Simulation summary

When Li2HgGeS3Se in Cc is calculated with PBEsol, the mean electron mass is 0.17 m_e.
When SrCu in P63/mmc is calculated with MS-B86bl, the volume is 32 Å³/atom.
When plumbous oxide (PbO) in P4/nmm is calculated with r2SCAN+rVV10, the bulk modulus is 41 GPa. In experiments on it, the bulk modulus is 23.1 GPa (powder, high-pressure X-ray diffraction).
When K2PdSe2 in Cmc21 is calculated with r²SCAN (remark: doubtful), the hole mass (harmonic mean over directions) is 1.608 m_e.
We ran r2SCAN+D3(BJ) on ordered Rb1.5Na0.5AuP in Pm (remark: doubtful: it includes the strain energy of another functional's geometry) and found that its energy of formation is -0.5 eV/atom.
When lithium antimony hexafluoride (LiSbF6) in Fm-3m is calculated with RPA@r2SCAN, the energy of formation is -2.6 eV/atom.
We ran r²SCAN on TiW2Mn in P4/nmm and found that its reflectance at 589 nm is 55.99 %, its refractive index at 589 nm is 4.144 and its refractive index at 193 nm is 1.262.
We ran HSE06 on orthorhombic CaZrO3 in Pnma (+1.6% biaxial strain in the (010) plane) and found that its lattice constant a is 5.855 Å, its lattice constant b is 7.941 Å, its lattice constant c is 5.671 Å, its density is 4.517 g/cm³, its mean distance to the nearest neighbour is 2.152 Å and its shortest distance from Zr to its first shell of neighbours is 2.087 Å. Experiment gives CaZrO3 (perovskite, Pnma) a = 4.02 Å (on the paper's own axes). Experiment gives unstrained CaZrO3 (perovskite type, Pnma) a density of 4.621 g/cm³ (X-ray cell volume).
We ran r2SCAN+SOC on LiGe2As3 in Imm2 and found that its density of states within about 0.2 eV of the Fermi level is 0.049 states/eV per atom.
When dibismuth tritelluride (Bi2Te3) in P-3m1 ((0001) in-plane biaxial strain of -1%) is calculated with HSE06+D3, the lattice constant a is 4.320 Å, the lattice constant c is 10.86 Å, the density is 7.577 g/cm³, the mean distance to the nearest neighbour is 3.073 Å, the shortest distance from Te to its first shell of neighbours is 3.033 Å and the longest distance from Te to its first shell of neighbours is 3.234 Å. Experimentally, unstrained Bi2Te3 (rhombohedral, R-3m) has a density of 7.7 g/cm³ (293 K).
We ran sX-LDA on H6SeSBr2 in R3m ((0001) in-plane biaxial strain of +0.5%) and found that its theoretical band gap is 4.9 eV.
When Mn2Pd4InPb in R-3m is calculated with PBEsol, the bulk modulus is 140 GPa.
When Sc4Ag2ZnAl in R-3m is calculated with HSE03 (remark: without LO-TO splitting), the top optical phonon is 277 cm-1.
We ran LDA on RbBrCl2 in R-3m and found that its volume is 27 Å³/atom.
We ran r2SCAN+D3(BJ) on C6H4BClF3AsO2 in C2/c (remark: doubtful) and found that its hole mass (harmonic mean over directions) is 9.261 m_e.
We ran PET-OMat-S (machine-learned potential) on ordered PbMg0.5Zn1.5S3 in Pm and found that its energy of formation is -0.8 eV/atom.